compound, space group, system, measured, method, remark, result
TiRu, Pm-3m, on the lattice of ZrRu, -, r²SCAN, -, electron-phonon mass enhancement parameter λ 0.160; 300 K electron mean free path 23.16 nm
CrB-type NbB, -, -, -, r²SCAN, -, electron-phonon mass enhancement parameter λ 0.253; 300 K electron mean free path 16.18 nm
Ti, Fm-3m, -, "Ti (P63/mmc): electron–phonon coupling constant = 0.38 (by McMillan's formula, from Tc and Debye temperature, mu* = 0.13)", GGA-PBEsol, -, electron-phonon mass enhancement parameter λ 1.192; 300 K electron mean free path 1.628 nm
fcc Ca, Fm-3m, -, -, GGA-PBEsol, -, electron-phonon mass enhancement parameter λ 0.151; 300 K electron mean free path 15.81 nm
Pt, -, under an applied pressure of 6 GPa, "Pt (Fm-3m) at ambient pressure: electron–phonon coupling constant = 0.6 (empirical, from tunnelling, Tc and specific heat)", GGA-PBEsol, -, electron-phonon mass enhancement parameter λ 0.511; 300 K electron mean free path 6.369 nm
B2 PdCu, Pm-3m, at 20 GPa, -, GGA-PBEsol, -, electron-phonon mass enhancement parameter λ 0.109; 300 K electron mean free path 30.07 nm
rock-salt LuS, Fm-3m, -, -, GGA-PBEsol, doubtful, electron-phonon mass enhancement parameter λ 0.726
B2 RuAl, Pm-3m, at 5 GPa, -, r²SCAN, -, electron-phonon mass enhancement parameter λ 0.377; 300 K electron mean free path 9.320 nm
Al, -, -, electron–phonon coupling constant = 0.38 (by McMillan's formula), GGA-PBEsol, -, electron-phonon mass enhancement parameter λ 0.413; 300 K electron mean free path 22.74 nm
PdIn, Pm-3m, -, -, r²SCAN, -, electron-phonon mass enhancement parameter λ 0.489; 300 K electron mean free path 9.524 nm
B1 ZrN, -, -, electron–phonon coupling constant = 0.627 (by McMillan's formula from the critical temperature), r²SCAN, -, electron-phonon mass enhancement parameter λ 0.854; 300 K electron mean free path 4.726 nm
InTe, Fm-3m, under an applied pressure of 8 GPa, "InTe (cubic rocksalt, Fm-3m) at ambient pressure: electron–phonon coupling constant = 0.63 (by McMillan's formula, specific heat with McMillan formula)", GGA-PBEsol, -, electron-phonon mass enhancement parameter λ 0.431; 300 K electron mean free path 11.53 nm